First-principles data

| compound | symmetry | system | functional | remark | result | experiment |
|---|---|---|---|---|---|---|
| ordered Ge₀.₅Si₀.₅O₂ | Cmmm | - | DFT-PBEsol | - | unit-cell parameter a 6.084 angstrom; cell parameter along the b axis 6.140 angstrom; unit-cell parameter c 2.795 angstrom; density ρ 5.239 g/cm3; average nearest-neighbour interatomic distance 1.815 angstrom; shortest bond length from O to its first coordination sphere 1.805 angstrom | - |
| ordered GaSe₀.₅S₀.₅ | - | nanosheet | DFT-PBE | - | theoretical Eg (direct) 2.298 eV | - |
| AsCuHg | P4/nmm | under 3 GPa pressure | DFT-r2SCAN | - | average DOS within approximately ±0.2 eV of the Fermi level 0.310 states/eV per atom | - |
| B1 indium nitride | - | under 6 GPa pressure | PBE+rVV10L | doubtful: the gap is so narrow that the bands may be crossed or inverted | theoretical band-gap energy 0.06 eV | InN (P63mc) at ambient pressure: band gap 0.7 eV (photoluminescence) |